Q: What does HSE06 give for 6H-Ba3SrTa2O9 ((0001) biaxial strain, ε = +2.4%)?
A: The lattice constant a is 6.222 Å, the lattice constant c is 15.11 Å, the density is 6.593 g/cm³, the mean distance to the nearest neighbour is 2.147 Å, the shortest distance from Ta to its first shell of neighbours is 1.903 Å and the longest distance from Ta to its first shell of neighbours is 2.134 Å.
Experimentally, unstrained Ba3SrTa2O9 (P63/m) has a = 6.078, c = 15.336 Å (diffraction).

Q: What does r2SCAN give for orthorhombic ordered Zr2PtZn0.75Hg0.25 [Immm]?
A: The lattice constant a is 6.373 Å, the lattice constant b is 7.981 Å, the lattice constant c is 11.74 Å, the density is 10.60 g/cm³, the mean distance to the nearest neighbour is 2.863 Å and the shortest distance from Pt to its first shell of neighbours is 2.849 Å.

Q: What does r2SCAN give for tetragonal Au4 Zr1 [I4/m]?
A: The lattice constant a is 6.628 Å, the lattice constant c is 4.106 Å, the density is 16.19 g/cm³, the mean distance to the nearest neighbour is 2.888 Å, the shortest distance from Au to its first shell of neighbours is 2.879 Å and the longest distance from Au to its first shell of neighbours is 3.038 Å.

Task: estimate the r2SCAN result for tetragonal In3 Rh1 [P42/mnm] (P = 8 GPa).
Answer: lattice constant a 6.903 Å, lattice constant c 6.925 Å, density 9.004 g/cm³, mean distance to the nearest neighbour 2.604 Å, shortest distance from In to its first shell of neighbours 2.598 Å and longest distance from In to its first shell of neighbours 2.707 Å
When In3 Rh1 (P42/mnm) at ambient pressure is measured, a = 6.983, c = 7.111 Å (single crystal, single-crystal XRD).